[GGA-PBEsol] zinc-blende Si0.5Ge0.5 (space group No. 216), (110) surface plane, 3.9 Å layer with hydrogen surface passivation: computed electronic band gap = 2.09 eV [experimental value: Si0.5Ge0.5 (alloy, amorphous): optical gap = 1.43 eV (film, hydrogenated a-Si,Ge:H, about 50 at.% Ge, magnetron sputtered, Tauc plot)]
[HSE06@PBE] MgZnCl4 (space group P2/m): computed electronic band gap = 5.82 eV
[PBE0@PBE] Zr3S4Se2 (space group No. 12), 2D sheet, 2L: computed electronic band gap = 2.16 eV
[HSE06@PBE] Mg3ZnSi4N8 (space group No. 1): computed electronic band gap = 5.19 eV
[GGA-PBEsol] chalcopyrite MgSiAs2 (space group No. 122), (110) surface plane, 8.4 Å thick film: computed electronic band gap = 0.85 eV [experimental value: bulk MgSiAs2 (I-42d): band gap = 1.83 eV]
[GGA-PBE] half-Heusler NbRuSb, (110) surface plane, 10.9 Å thick film: computed electronic band gap = 0.00 eV
[HSE06@PBE] chalcopyrite CdGeP2 (space group No. 122): computed electronic band gap = 1.64 eV [experimental value: band gap = 1.8 eV]
[HSE06@PBE] Li2PbGeS4 (space group No. 121), (100) surface plane, 9.7 Å thick film: computed electronic band gap = 2.73 eV [experimental value: bulk Li2PbGeS4 (I-42m): band gap = 2.41 eV]
[HSE06@PBE] alpha-GeSe (space group Pnma), sheet, 2 layers: computed electronic band gap = 1.50 eV [experimental value: GeSe (Pnma): band gap = 1.26 eV (nanostructure, 4 layers, diffuse reflectance)]
[revPBE] NaLiCl2 (space group P4/mmm): computed electronic band gap = 5.86 eV
[GGA-PBE] Hf3ZrNb4N8 (space group No. 187): computed electronic band gap = 0.00 eV
[HSE06@PBE] KYS2 (space group R-3m): computed electronic band gap = 3.44 eV [experimental value: KYS2 (R-3m): band gap = 4.01 eV (doped, band edge in photoluminescence excitation)]
[PBE0@PBE] cubic CdF2, (111) surface plane, 12.7 Å thick film: computed electronic band gap = 5.85 eV [experimental value: bulk CdF2 (Fm-3m): band gap = 7.8 eV (an indirect gap, at an unstated temperature)]
[DFT-LDA] Nb2WMo3S6Se6 (space group No. 189): computed electronic band gap = 0.00 eV
[PBE+D3(BJ)] BiSbTe3 (space group No. 12), 2D sheet, 2L: computed electronic band gap = 0.47 eV
[GGA-PBE] Li5Bi (space group No. 155): computed electronic band gap = 0.00 eV
[PBEsol+U] cubic BaTiO3 (space group Pm-3m): computed electronic band gap = 2.05 eV [experimental value: band gap = 3.41 eV (thermal gap from high-temperature equilibrium conductivity (above 600 C), conductivity minimum vs PO2)]
[GGA-PBEsol] Pd2TeSeS2 (space group No. 4): computed electronic band gap = 0.00 eV
[PBE+D3(BJ)] Y2GeI2 (space group R-3m), sheet, 2 layers (remark: doubtful: the gap is so narrow that the bands may be crossed or inverted): computed electronic band gap = 0.11 eV
[r²SCAN] Ti (space group No. 225): computed electronic band gap = 0.00 eV [experimental value: Ti (P63/mmc): band gap = 0 eV (a metal, no gap)]
[PBEsol+D3] wurtzite ZnO (space group P63mc), (10-10) surface, 5.7 Å film: computed electronic band gap = 1.56 eV [experimental value: bulk ZnO (P63mc): band gap = 3.2 eV (bulk)]
[HSE] TiSiO4 (space group No. 65): computed electronic band gap = 2.67 eV
[HSE06@PBE] Mg3Zn2CdS3Se3 (space group No. 157): computed electronic band gap = 2.83 eV
[DFT-LDA] ordered Ga0.2Al0.8As (space group No. 82), (100) surface plane, 18.0 Å thick film: computed electronic band gap = 0.62 eV
[HSE06@PBE] Mo3SSe5 (space group No. 8): computed electronic band gap = 1.18 eV
[GGA-PBE] KInTe2 (space group No. 140), (101) surface plane, 8.5 Å thick film: computed electronic band gap = 1.37 eV
[HSE06@PBE] MoSeTe (space group P63mc), sheet, 1 layer: computed electronic band gap = 1.84 eV
[GGA-PBE] Ga2AlAsSb2 (space group No. 156), (11-20) surface plane, 8.6 Å thick film: computed electronic band gap = 0.85 eV
[GGA-PBE] TiPdAlAs (space group Pmn21), (100) surface, 9.0 Å film: computed electronic band gap = 0.00 eV
[HSE06@PBE] GeC (space group No. 194), 2D sheet, 4L: computed electronic band gap = 1.28 eV
[HSE] TeO2 (space group P43212), (001) surface, 9.3 Å film: computed electronic band gap = 3.70 eV [experimental value: bulk TeO2 (P41212): band gap = 3.58 eV (powder, 295 K, diffuse reflectance)]
[DFT-LDA] Si3C (space group No. 160), (11-20) surface plane, 8.2 Å thick film: computed electronic band gap = 0.00 eV